Calculated properties

Task: estimate the EV93 result for a (001)-oriented surface of Au4 Cu1 (I4/mmm, #139) (t_film = 9.7 Å).
Answer: electron work function 4.40 eV

Task: estimate the AM05 result for a neutral tantalum monovacancy (VTa) in Al5 Co1 Ta1 Ti3 (P4mm, #99) (40-site supercell) (remark: doubtful).
Answer: net spin magnetic moment per cell 0.016 Bohr magnetons

Task: estimate the TASK result for a sheet of PH4Br (P4/nmm) (2 layers).
Answer: theoretical lowest direct band-gap energy E_dir 5.003 eV

Q: What does HSE06 give for a bismuth dopant on a tellurium site (BiTe) (site 2 of 3) in Pb6 S1 Se2 Te3 (P1, #1) (substitution level 1/6) (remark: doubtful: it includes the strain energy of another functional's geometry)?
A: The ΔE_sub is 1.76 eV.

Task: estimate the r2SCAN result for Fe1 Mn1 Ni9 Pt1 (Amm2, #38).
Answer: enthalpy of formation -0.13 eV per atom

Q: What does r2SCAN give for a potassium dopant on a calcium site (KCa) in Bi6 Ca4 O13 (Pm, #6) (substitution level 1/8)?
A: The net spin magnetic moment per cell is 1 Bohr magnetons and the highest spin moment of any atom is 0.229 Bohr magnetons.

Q: What does r2SCAN+rVV10 give for Co1 Se1 (P3̄m1, #164)?
A: The density of electronic states g(E) within roughly 0.4 eV on either side of the Fermi level is 0.931 states/eV per atom.

Q: What does r2SCANh give for an aluminum dopant on a boron site (AlB) in B2 Mn1 O6 Ti1 (R3̄, #148) (12.5% Al doping)?
A: The theoretical largest eigenvalue gap in the neighborhood of the Fermi level is 2.716 eV, the theoretical HOMO-LUMO energy gap ΔE_HL is 2.716 eV, the net spin magnetic moment per cell is 20 Bohr magnetons and the highest spin moment of any atom is 4.466 Bohr magnetons.

Task: estimate the LDA result for a (001)-oriented surface of Al4 Si1 (I4/m, #87) (t_film = 14.1 Å).
Answer: theoretical E_g 0.00 eV

Task: estimate the PBEsol result for the (001) surface of AuGaTe3 (P-1) (12.5 Å film).
Answer: γ_surf 0.28 J m-2

Q: What does HISS give for a tin dopant on an aluminum site (SnAl) (site 2 of 5) in Al5 Ni2 Pt2 Ru1 (P4mm, #99) (4% Sn doping)?
A: The density of electronic states g(E) within roughly 0.4 eV on either side of the Fermi level is 0.233 states/eV per atom.

Task: estimate the r2SCAN result for a (112̄0)-oriented surface of O1 Sc3 (P6₃22, #182) (t_film = 5.6 Å).
Answer: electron work function 2.99 eV

Q: What does vdW-DF3-opt2 give for Ir1 Mo1 Nb1 Zr1 (F4̄3m, #216)?
A: The Poisson's ratio (Hill) is 0.310.

Q: What does HSE12s give for A15 Mo₃Si (Pm3̄n, #223)?
A: The density of electronic states g(E) within roughly 0.4 eV on either side of the Fermi level is 0.395 states/eV per atom.

Q: What does GW (G0W0@HSE06) give for a cadmium dopant on a strontium site (CdSr) in tetragonal SrMoO₄ (substitution level 1/4)?
A: The theoretical largest eigenvalue gap in the neighborhood of the Fermi level is 5.626 eV and the theoretical HOMO-LUMO energy gap ΔE_HL is 5.626 eV.

Task: estimate the rMS-RPBEl result for Hg substituting for Ag in Cr2AgS4 (I41/amd) (1 in 4) (remark: doubtful: it includes the strain energy of another functional's geometry).
Answer: ΔE_sub -0.37 eV

Task: estimate the HISS result for In1 La1 Ni1 (P6̄2m, #189).
Answer: density of electronic states g(E) within roughly 0.2 eV on either side of the Fermi level 0.668 states/eV per atom

Q: What does HSE06 give for Ga2Al3P5 (Cm)?
A: The ρ is 3.053 g/cm3, the mean NN distance is 2.366 Å, the unit-cell edge length a is 12.82 Å, the b is 3.865 Å, the c lattice constant is 9.467 Å and the interaxial angle β in the conventional cell is 119.5 °.

Q: What does WC give for the (10-11) surface of Y2C electride (R-3m) (12.2 Å film)?
A: The density of electronic states g(E) within roughly 0.2 eV on either side of the Fermi level is 1.018 states/eV per atom.

Q: What does BEEF-vdW give for Co5 Fe1 Pt4 (Amm2, #38)?
A: The net spin moment is 1.31 μB/atom.

Task: estimate the r2SCAN result for a (001)-oriented surface of monazite-type PbSeO₄ (t_film = 3.5 Å).
Answer: theoretical E_g 4.47 eV
Measurements on bulk PbSeO4 (P21/c) find a band gap of 4.3 eV (powder, diffuse reflectance).

Task: estimate the PET-OMat-S (machine-learned potential) result for a neutral silicon monovacancy (VSi) (site 1 of 3) in C5 Ge1 Si6 (P4̄m2, #115) (48-atom simulation cell, with respect to the elemental phases) (remark: doubtful: a label or description may not fit the structure that was computed).
Answer: ΔE_f -2.14 eV

Task: estimate the r2SCAN+D3(BJ) result for a chlorine dopant on a selenium site (ClSe) in Mo1 S1 Se1 (Pnnm, #58) (substitution level 1/8).
Answer: unit-cell edge length a 5.582 Å, b 12.69 Å, c lattice constant 3.235 Å, average distance from the dopant site to its 3 nearest neighbors 2.533 Å and atomic volume change ΔΩ/Ω_0 -0.520 %

Q: What does HSE06 give for a (100)-oriented surface of Nb4 Ti4 Zn1 (I4/mmm, #139) (t_film = 14.0 Å)?
A: The theoretical E_g is 0.00 eV.